Simulation summary

crystal, space group, case, theory, remark, result, lab value
Y₂HfZrO₇, "Cm, monoclinic", -, PBEsol, -, effective mass of electrons 0.49 m_0, -
Tl₂SbBi, "P4/mmm, tetragonal", -, PET-OMAD-S (machine-learned potential), -, cell volume per atom 29.1 Å3/atom, -
In₂AlAs₃, "I4̄m2, tetragonal", -1% uniaxial strain along [110], r2SCAN, -, average transverse strain 0.349 %, -
SnGe₂Si₃N₈, "C2, monoclinic", -, HSE06@PBE, -, calculated E_gap 3.79 eV, -
lithium oxide (Li₂O), "Fm3̄m, cubic", "+3.6% biaxial strain in the (110) plane, other dimensions held", PET-MAD-S 1.6 (machine-learned potential), -, energy difference ΔE with respect to the unstrained lattice 14.05 meV per atom; avg. in-plane stress (+ = tension) 7.185 GPa, -
Na₂SrSnS₄, "I4̄2m, tetragonal", -, PBEsol, -, "calculated direct gap Eg,dir 2.495 eV", "Na2SrSnS4 (R3c): band gap 3.12 eV (powder, optical absorption edge)"
CrCl3, -, "sheet, +3% biaxial strain in its plane", LDA, -, maximum local spin moment 2.694 μ_B, -
RuSbAs, "Pmn2₁, orthorhombic", -, PBE, -, Hill shear modulus 88.79 GPa; isotropic Young's modulus in the Voigt–Reuss–Hill (VRH) scheme 217.5 GPa, -
CoPdGeSi, "Pmm2, orthorhombic", -, PBE, doubtful, DOS within ~0.2 eV of EF 0.527 states/eV per atom, -
titanium dioxide (TiO₂), "P4₂/nmc, tetragonal", on the lattice of HfO2, r2SCAN, -, "lowest optical phonon frequency at Γ (imaginary shown as negative) -138.6 1/cm; orientationally averaged electronic relative permittivity εr,∞ 7.732; directionally averaged long-wavelength refractive index 2.781; optical anisotropy Δn (ne − no) -0.568", "unstrained TiO2 (P42/mnm): electronic permittivity 6.34 (average over crystal directions); unstrained TiO2 (phase not stated): refractive index 2.584 (single crystal); unstrained TiO2 (rutile, P42/mnm): size of the birefringence 0.275 (at 589 nm)"
Mn₃SSe₂, "C2/m, monoclinic", +3% biaxial strain in the (010) plane, PBEsol, -, maximum local spin moment 4.119 μ_B; energy difference ΔE with respect to the unstrained lattice 12.94 meV per atom; avg. in-plane stress (+ = tension) 3.904 GPa, -
Ba2TiRuO6, P4/mmm, "-1.5% biaxial strain in the (001) plane, other dimensions held", PET-OMat-S (machine-learned potential), -, energy difference ΔE with respect to the unstrained lattice 7.329 meV per atom; avg. in-plane stress (+ = tension) -6.203 GPa, -
NbMoCo₂, "Cmmm, orthorhombic", -, PET-OMat-S (machine-learned potential), -, lowest optical phonon frequency at Γ (imaginary shown as negative) 64.92 1/cm, -
ordered Ga₀.₂Al₀.₈Sb, "Cm, monoclinic", -, MACE-MPA-0 (machine-learned potential), -, E_form -0.17 eV per atom, -
GaAlO3, R3c, +2.4% uniaxial strain along [0001], PBEsol, -, a-axis length 4.867 Å; c 13.52 Å; calculated density 5.198 g/cm^3; mean nearest-neighbour (NN) spacing 1.891 Å; smallest first-neighbour distance of aluminum 1.884 Å; largest Al–ligand distance in the first coordination shell 1.982 Å, -
zirconium germanate (ZrGeO₄), "P4̄m2, tetragonal", -, PBEsol, -, cell volume per atom 10.6 Å3/atom, ZrGeO4 (I41/a): volume 10.41 Å³/atom (diffraction)
Ba2NiZn2F10, C2/m, -, r2SCAN, -, maximum local spin moment 1.740 μ_B, -
Cd5Se2Te3, I-4m2, -, PBE, -, calculated density 5.432 g/cm^3; mean nearest-neighbour (NN) spacing 2.774 Å; a-axis length 4.581 Å; c 32.13 Å; average Cd-site bond length (4 nearest neighbors) 2.799 Å, -
ordered Sc₀.₅Ga₀.₅N, "P3m1, trigonal", +3.6% shear strain between [11-20] and [0001], PBEsol, -, effective mass of electrons 0.26 m_0, -
ordered Sc₀.₂₅In₀.₇₅N, "Pm3̄m, cubic", -, PET-OMAD-S (machine-learned potential), -, E_form -0.36 eV per atom, -
La₂PtAgGe₂, "P6̄m2, hexagonal", -, LAK, -, DOS within ~0.2 eV of EF 0.424 states/eV per atom, -
LaPbAlTiO6, P42/mmc, -, PBEsol, -, cell volume per atom 11.4 Å3/atom, -
yttrium tantalate (YTaO₄), "Pbcn, orthorhombic", -, PBE, -, E_form -3.10 eV per atom, "YTaO4 (M' monoclinic, P2/c): formation enthalpy -2067 kJ/mol (powder, 298 K, oxide melt solution calorimetry with literature oxide enthalpies)"
In₉Ga₃Se₆TeS₅, "P31m, trigonal", -3% biaxial strain in the (0001) plane, PBE0@PBE, -, "calculated direct gap Eg,dir 2.569 eV", -
ordered Al₀.₅Ga₀.₅N, "P4/mmm, tetragonal", -, PET-MAD-S 1.6 (machine-learned potential), -, cell volume per atom 8.8 Å3/atom, -
niobium digermanide (NbGe₂), "I4/mmm, tetragonal", -, PET-OMAD-S (machine-learned potential), -, E_form -0.36 eV per atom, "NbGe2 (hexagonal, P6222): formation enthalpy -87.1 kJ/mol, or -0.301 eV/atom (298 K, derived from disproportionation temperature and thermodynamic data)"
MoNbN₂, "P6̄m2, hexagonal", +1.6% uniaxial strain along [0001], PW91, -, DOS within ~0.2 eV of EF 0.506 states/eV per atom; average band velocity magnitude at EF 3.588 10⁵ m/s, -
AgBiO₂, "C2/m, monoclinic", -, r2SCAN, doubtful: it includes the strain energy of another functional's geometry, E − E(P4mm) -182.9 meV per atom, -
V2MoRu, Fm-3m, -, LDA (VWN)+SOC, doubtful, average band velocity magnitude at EF 2.866 10⁵ m/s, -
PbCdSSe, "Pmm2, orthorhombic", -, LDA, -, effective mass of electrons 0.41 m_0, -
anatase HfO2, I41/amd, -, PBEsol, doubtful, E − E(Pca21) 17.77 meV per atom, -
Ta₃Li, "Pm3̄n, cubic", -, PET-OMat-S (machine-learned potential), -, K0 132 GPa, -